transition-state theory on r2SCAN+rVV10 run on amorphous-phase Al2SiO5, reaction Si-O + H2O → Si-OH + H-O of one molecule with one Si-O bond, at one 1.57 Å bond picked for a low transition state, with the attacked Si bonded to 4 O, and the leaving O to 1 Si and 1 Al at an angle of 147° to the bond (remark: not checked against measurements; a learned potential made the glass; other bonds change too; may be several orders of magnitude too high; the search is unsure in glasses with a metal; includes the molecule's move from another atom, where it may react more easily; the attacked bond doesn't fully break; no tunnelling or back reaction) finished: base-10 logarithm of the unimolecular rate constant in s⁻¹ for reaction of the pre-reactive complex at 25 °C = 1.8
r2SCAN+rVV10 run on wz-AlN with a cation-site Sc concentration of 16.7%, (0001) film at +1% biaxial strain, one quasi-random Al40Sc8N48 cell, uniform polarization reversal through the layered hexagonal structure finished: cell volume per cation at the saddle point = 19.64 Å^3, transition-state c/a ratio = 1.369, calculated band gap E_g (at the transition state) = 2.38 eV
GGA-PBEsol run on wz-Al0.67Sc0.33N with a cation-site Gd concentration of 4.17%, stress-free, one quasi-random Al30Sc16Gd2N48 cell, uniform polarization reversal through the layered hexagonal structure finished: c-axis spontaneous polarization, half the polarization change on switching = 104.1 μC/cm2
HISS run on O-vacancy defect near the interface of an amorphous SiO2 film on amorphous InGaZnO4 (model #2), 2.3 Å into the amorphous InGaZnO4 from interface 1, at a site bonded to 1 Ga + 1 In + 1 Zn, Fermi level at the VBM of amorphous InGaZnO4, against O2 molecules (remark: one site in one model; includes a wider rearrangement of the stack; not checked against measurements) finished: formation energy, charge state 0 = 4.37 eV
r²SCAN run on amorphous 1:4:1 indium-gallium-zinc oxide, O atom (bonded to 2 In and 1 Ga; 4.00 Å from the defect) at an O vacancy (charge +2; the missing O was bonded to 1 In and 2 Ga; nearest metals In at 2.2 Å, Ga at 2.7 Å, Ga at 2.8 Å, In at 3.3 Å and Ga at 3.5 Å) (remark: such values missed their lab check; a learned potential made the glass) finished: ¹⁷O quadrupolar coupling constant C_Q = 4.47 MHz, asymmetry parameter η of the electric field gradient tensor = 0.75
optB86b-vdW on r2SCAN geometries run on tungsten carbide (WC) (space group #187), Li diffusing interstitially (remark: not checked against measurements) finished: migration barrier within the (001) plane = 5.06 eV, upper bound on the migration barrier for three-dimensional diffusion = 5.56 eV, E_sol of Li at the highest saddle point (μ_Li = E_bulk) = 7.61 eV
transition-state theory on optB88-vdW//r2SCAN+rVV10 run on amorphous SiO2 with 4.1 OH/nm², reaction O-H* + RuCp2 → O-Ru(C5H5)* + CpH (RuCp2 = bis(cyclopentadienyl)ruthenium) at a full inhibitor layer of acetic acid (bound by AcOH + OH* → C2H3O2* + H2O; 3.4 per nm²), 1.45 nm² cell, gas at 10 Pa (remark: not checked against measurements; an unconfirmed saddle; one patch of a glass that a learned potential made; the separated products may be too high; the slab has a lower form; with estimated vibrations) finished: log10 of the net turnover frequency in s⁻¹ at 150 °C, neglecting competing reactions = -28.5, log10 of the net turnover frequency in s⁻¹ at 250 °C, neglecting competing reactions = -23.2, log10 of the net turnover frequency in s⁻¹ at 350 °C, neglecting competing reactions = -19.6
DFT-LDA run on Pca2_1 ZrO2:(Y,Sc) with 6.25% Y and 6.25% Sc on the cation sublattice and 3.12% charge-compensating V_O on the O sublattice, stress-free, one quasi-random Zr28Y2Sc2O62 cell (remark: not checked against measurements; a more distorted form of the stress-free polar phase is lower) finished: mean electronic dielectric constant = 5.33
rev-vdW-DF2 run on NiP (space group Pbca) finished: volume = 12.7 Å^3/atom; vs measured: volume 12.72 Å³/atom (diffraction)
r2SCAN-D4//ωB97X-D3(BJ) run on gas-phase dissociative electron attachment e⁻ + MgCpH → MgCp + H⁻ (remark: not checked against measurements) finished: thermodynamic threshold energy at 0 K = 2.22 eV
RPBE//r2SCAN+rVV10 run on Si(111), with one H on each top Si atom, etch step (*Si)3SiCl + Cl2(g) → (*Si)2SiCl2 + *SiCl (Cl2 breaking the Si-Si back bond), 1.15 nm² cell (remark: r2SCAN+rVV10 missed its lab check on barriers; a lower path may exist) finished: activation energy from the adsorbed state = 1.09 eV, E_TS − E_separated reactants = 1.25 eV, overall energy barrier (largest energy rise from any state to any later state) = 1.25 eV
r2SCAN-D4//PBE0-D3(BJ) run on the gas-phase reaction In(NEtMe) → In(NHMe) + C2H4 (remark: not checked against measurements) finished: heat of reaction at 298 K (ΔH, negative if exothermic) = 91.7 kJ/mol
harmonic transition-state theory on rev-vdW-DF2 run on reaction Ti(N(CH3)2)3(Cp)* + H* → Ti(N(CH3)2)3* + CpH* on Al-terminated Al3Ti(110) (remark: this method missed its lab check on barriers; only an estimate, as no saddle converged) finished: 200 °C forward rate constant per site at unit coverages, log10(k/s⁻¹) = -6.0, 300 °C forward rate constant per site at unit coverages, log10(k/s⁻¹) = -2.7, 400 °C forward rate constant per site at unit coverages, log10(k/s⁻¹) = -0.4, log10 of the backward rate constant in site⁻¹ s⁻¹ at 300 °C and unit coverages = -8.9
ωB97M-V//ωB97X-D3(BJ) run on gas-phase dissociation TiCl2(OEt)⁻ → TiCl(OEt) + Cl⁻ (remark: not checked against measurements) finished: E_diss at 0 K = 2.49 eV
GGA-PBEsol run on MnP-type nickel monosilicide (space group #62), substitutional Nb impurity at the Ni site (Nb_{Ni}) (remark: not checked against measurements) finished: formation energy change ΔE_form for a -1.5% hydrostatic change in cell volume = 202 meV, formation energy change ΔE_form for a +1.5% hydrostatic change in cell volume = -195 meV, E_f(ε) − E_f(0) for biaxial strain ε = -2% in the (001) plane = 158 meV, E_f(ε) − E_f(0) for biaxial strain ε = +2% in the (001) plane = -218 meV, formation energy change ΔE_form (uniaxial stress ∥ [100], -1% strain) = 64 meV, formation energy change ΔE_form (uniaxial stress ∥ [100], +1% strain) = -66 meV
LAK on r2SCAN geometries run on amorphous 2:1:2 indium-gallium-zinc oxide, In atom (bonded to 5 O; 3.14 Å from the defect) at an O vacancy (charge +2; the missing O was bonded to 1 In and 3 Zn; nearest metals Zn at 1.8 Å, Zn at 2.7 Å, In at 3.1 Å, Zn at 3.5 Å and Ga at 3.6 Å) (remark: such values missed their lab check, which had only other elements; a learned potential made the glass; includes a lasting rearrangement of the glass) finished: nuclear quadrupole interaction constant C_Q(¹¹⁵In) = -367 MHz
ωB97M-V//ωB97X-D3(BJ) run on gas-phase dissociative ionization e⁻ + GaMe(dmae) → Ga(dmae) + CH3⁺ + 2 e⁻, dmae: 2-dimethylaminoethoxo (remark: not checked against measurements) finished: thermodynamic threshold energy at 0 K = 10.77 eV
RPBE on rescaled r2SCAN geometries run on trinickel aluminide (Ni3Al) (space group #221), chlorine trapped by the nickel vacancy, Cl next to 4 Ni and 4 Al (remark: not checked against measurements; run without spin, though r2SCAN would give the crystal moments; the small cell strains the interstitial, raising its energy) finished: binding energy of interstitial chlorine to the vacancy excluding ZPE (positive for attraction) = 3.29 eV, Cl–vacancy binding energy (relative to interstitial Cl, positive for attraction, with r2SCAN ZPE correction) = 3.31 eV
optB88-vdW//rev-vdW-DF2 run on COOH on the (111) surface of rhodium (remark: the same calculation in rev-vdW-DF2 missed its lab check) finished: formation energy relative to H2O(g), CH4(g) and H2(g) = 1.09 eV
r²SCAN run on amorphous 3:2:1 indium-gallium-zinc oxide, O atom (bonded to 2 In and 1 Zn; 2.77 Å from the defect) at interstitial H (charge -1; as H on metal; nearest metals In at 1.7 Å, In at 2.0 Å, Ga at 2.6 Å, Ga at 2.7 Å and Ga at 3.5 Å) (remark: not checked against measurements; a learned potential made the glass; usually not the lowest form at this charge; without the cell's charged background, about 0.2 eV higher per unit of positive charge; with the core hole its sign may differ) finished: initial-state O 1s binding energy relative to the average for oxygen in the defect-free film = -0.71 eV, defect-induced initial-state shift in the O 1s binding energy of the same atom = -0.34 eV
ωB97M-V//ωB97X-D3(BJ) run on gas-phase ion-pair formation e⁻ + TeMe(SMe) → TeMe⁺ + SMe⁻ + e⁻ (remark: not checked against measurements) finished: thermodynamic threshold energy at 0 K = 8.66 eV
scalar-relativistic PBE0 run on an isolated pair of neutral Ag and La atoms, lowest electronic state found, relative to the separate atoms (remark: not checked against measurements) finished: interatomic potential at 0.35 Å = 9562.3 eV, interatomic potential at 0.4 Å = 6664.1 eV, interatomic potential at 0.45 Å = 4793.9 eV, interatomic potential at 0.5 Å = 3526.5 eV, interatomic potential at 0.6 Å = 1958.5 eV, interatomic potential at 0.7 Å = 1139.9 eV
r2SCAN+rVV10 run on wurtzite AlN with Lu on 25% of the cation sites, stress-free, one quasi-random Al36Lu12N48 cell finished: ρ = 5.548 g cm⁻³, effective polar phonon frequency perpendicular to the c axis = 602 cm-1, effective IR-active phonon frequency for E ∥ c = 510 cm-1
ωB97M-V//ωB97X-D3(BJ) run on gas-phase dissociation InMe(NMe3)⁺ → In(NMe3) + CH3⁺ (remark: not checked against measurements) finished: E_diss at 0 K = 5.67 eV